When AlTi$_{2}$ in I4/mcm, tetragonal is calculated with rev-vdW-DF2, the cell volume per atom is 16.9 Å³/atom.
We ran PET-OMat-S (machine-learned potential) on GePbSi$_{2}$Sn$_{4}$ in I$\bar{4}$, tetragonal and found that its cell volume per atom is 31.2 Å³/atom.
As measured, TiPd (Pm-3m) has a volume of 16.08 Å³/atom (diffraction). When B19 TiPd in Pmma is calculated with DFT (LDA), the cell volume per atom is 14.6 Å³/atom.
When BrCaI$_{2}$K in P1, triclinic (under biaxial strain of +3% in the (001) plane) is calculated with PET-MAD-S 1.6+D3(BJ) (machine-learned potential), the cell volume per atom is 41.9 Å³/atom.
We ran DFT-PBEsol on Cl$_{3}$Cu$_{2}$HgI in P1, triclinic and found that its cell volume per atom is 25.7 Å³/atom.
We ran MS1 on CSY$_{2}$ in R3m, rhombohedral (under biaxial strain of -0.75% in the (11$\bar{2}$0) plane) and found that its cell volume per atom is 19.1 Å³/atom.
In the lab, unstrained SSn (Pnma) shows a volume of 24.19 Å³/atom (diffraction). We ran r²SCAN+rVV10 on SSn in Cmc2$_{1}$, orthorhombic (under biaxial strain of -4.5% in the (001) plane) and found that its cell volume per atom is 24.0 Å³/atom.
Experimentally, unstrained W (Pm-3n) has a volume of 16.42 Å³/atom (diffraction). We ran PET-OMat-S (machine-learned potential) on A15 W (under biaxial strain of +1.5% in the (001) plane) and found that its cell volume per atom is 16.8 Å³/atom.
We ran N12 on CaCo$_{2}$Ge$_{2}$Y in C2/m, monoclinic and found that its cell volume per atom is 17.7 Å³/atom.
When Hf2S3 in R-3m is calculated with r²SCAN+rVV10+SOC, the cell volume per atom is 20.1 Å³/atom.
When BaSnHgO2Cl2 in Cm is calculated with DFT-r2SCAN, the cell volume per atom is 23.2 Å³/atom.
We ran DFT-r2SCAN on PdNiSi2 in Pmm2 and found that its cell volume per atom is 12.8 Å³/atom.
In the lab, RbCl (Fm-3m) shows a volume of 35.63 Å³/atom (diffraction). When RbCl in P63/mmc is calculated with DFT-r2SCAN, the cell volume per atom is 36.1 Å³/atom.
We ran PET-OMat-S (machine-learned potential) on MnVF6 in R-3 and found that its cell volume per atom is 14.9 Å³/atom.
When Mg$_{2}$PdPtSi$_{4}$Sr$_{2}$ in C222, orthorhombic (under biaxial strain of +0.75% in the (100) plane) is calculated with PET-OMat-S (machine-learned potential), the cell volume per atom is 20.0 Å³/atom.
We ran r²SCAN+rVV10 on Au2SnSb in R-3m (+0.75% biaxial strain in the (11-20) plane) and found that its cell volume per atom is 22.8 Å³/atom.